Within PBEsol, Cu2IrNi (#139) is found to have a volume per atom of 12 A^3/atom.

Within PBEsol, SrFe2Se4 (I4/m) (+1.6% biaxial strain in the (001) plane) is found to have a volume per atom of 22 A^3/atom.

CdSe (Fm-3m) was studied in MACE-MPA-0 (machine-learned potential), where its volume per atom equals 24 A^3/atom. In the lab, CdSe (P63mc) shows a volume of 28.05 Å³/atom (diffraction).

Ca3HfTiO7 (I4mm) (at 8 GPa) was studied in r2SCAN, where its volume per atom equals 12 A^3/atom.

Cd2PbSTe2 (#44) was studied in r2SCAN, where its volume per atom equals 35 A^3/atom.

anatase TiO2 (I41/amd) (-2% biaxial strain in the (001) plane) was studied in PET-OMat-S (machine-learned potential), where its volume per atom equals 12 A^3/atom. In the lab, unstrained TiO2 (I41/amd) shows a volume of 11.36 Å³/atom (diffraction).

Within r2SCAN+SOC, Hf7Mo (#123) is found to have a volume per atom of 21 A^3/atom.

VCuTe2 (P21/m) was studied in r2SCAN, where its volume per atom equals 23 A^3/atom.

Within PBEsol, CrHf2Si2 (#12) is found to have a volume per atom of 16 A^3/atom.

Within rMS-RPBEl, zinc-blende SiSn (+0.75% equibiaxial strain in (111)) is found to have a volume per atom of 28 A^3/atom.

CoNi2Pd2 (I4/mmm) was studied in r2SCAN, where its volume per atom equals 12 A^3/atom.

Pd3V (#194) was studied in r2SCAN, where its volume per atom equals 14 A^3/atom. In experiments on Pd3V (I4/mmm), the volume is 14.34 Å³/atom (diffraction).